Calculated properties

compound & space group & case & method & volume [Å³ per atom] & experimental value \\
\hline
WMoSeTe3 & Pm & +1% biaxial strain in the (001) plane & PBE+D3(BJ) & 24 & - \\
Pd8In3Sn & P-6m2 & - & LAK & 18 & - \\
CdBi2 & I4/mmm & - & LDA & 27 & - \\
B1 HfN & - & external pressure of 8 GPa & PBEsol & 11 & HfN (Fm-3m) at ambient pressure: volume = 11.53 Å³/atom (diffraction) \\
Li2Ba & P6/mmm & - & PBEsol & 36 & - \\
SnHf2SiO8 & I-4m2 & - & MACE-MPA-0+D3(BJ) (machine-learned potential) & 12 & - \\
TaTiCSi & P4/mmm & - & PBE & 14 & - \\
AlGa3P2Sb2 & Amm2 & - & revPBE & 26 & - \\
WMoS4 & P-6m2 & - & optB88-vdW & 18 & - \\
Co3La2 & Cmce & +1.6% [001] uniaxial strain & PET-OMat-S (machine-learned potential) & 19 & unstrained Co3La2 (Cmce): volume = 19.59 Å³/atom (diffraction) \\
PtCo & Pm-3m & - & r2SCAN & 14 & PtCo (P4/mmm): volume = 13.34 Å³/atom (diffraction) \\
NaNbSe3 & R3c & - & MACE-MPA-0+D3(BJ) (machine-learned potential) & 24 & - \\